Computed values

WC-type MoP / r2SCAN / unit cell dimension a: 3.2352 Å / c lattice constant: 3.1813 Å [measured: a = 3.226 Å (WC-type hexagonal, single crystal, 300 K, single-crystal X-ray diffraction)]
Zn/Hf co-substituted wurtzite GaN with cation-site fractions of 16.7% Zn and 16.7% Hf, (0001) epitaxial film, -2% biaxial strain, alloy modeled by one Ga<sub>32</sub>Zn<sub>8</sub>Hf<sub>8</sub>N<sub>48</sub> SQS / PBEsol (remark: not checked against measurements) / a-axis length: 3.195 Å / c-axis lattice constant: 5.307 Å